r2SCAN run on rhombohedral Sc₂Co₂Ni₁₅ in R3̄m, no. 166 finished: B0 = 186 GPa
r2SCAN+rVV10 run on Ga2Se5 in I4/m finished: B0 = 30 GPa
r2SCAN run on hexagonal Hg₂Tl₆Sb in P6̄2m, no. 189 finished: B0 = 27 GPa
r2SCAN run on orthorhombic LaNi₂Al₅ in Immm, no. 71 finished: B0 = 102 GPa
r2SCAN run on orthorhombic MoPt₄ in Immm, no. 71 finished: B0 = 282 GPa
r2SCAN+rVV10 run on orthorhombic Sr₂Sn in Pnma, no. 62 finished: B0 = 28 GPa
r2SCAN run on clinosafflorite (CoAs₂) finished: B0 = 142 GPa
r2SCAN+rVV10 run on orthorhombic Sr₂Au₃As in Fmmm, no. 69 finished: B0 = 64 GPa
r2SCAN run on orthorhombic Li₂BaPt in Pmmn, no. 59 finished: B0 = 33 GPa
r2SCAN run on LaNi2In2 in C2/m finished: B0 = 84 GPa
r2SCAN run on orthorhombic Ti₆ON₂ in Pnnm, no. 58 finished: B0 = 205 GPa
r2SCAN run on monoclinic ZrNb₅C₄ in C2/m, no. 12 finished: B0 = 230 GPa
r2SCAN run on corundum-type Ga₂O₃ finished: B0 = 235 GPa [lab value: bulk modulus = 220 GPa (powder, synchrotron X-ray diffraction in a diamond-anvil cell)]
r2SCAN+rVV10 run on monoclinic Cu₂CdGeTe₂S₂ in C2, no. 5 finished: B0 = 66 GPa
r2SCAN+rVV10 run on orthorhombic K₂AgTaTe₄ in Fddd, no. 70 finished: B0 = 19 GPa
PBEsol run on orthorhombic Sr₇In₃N₂ in Cmmm, no. 65 finished: B0 = 37 GPa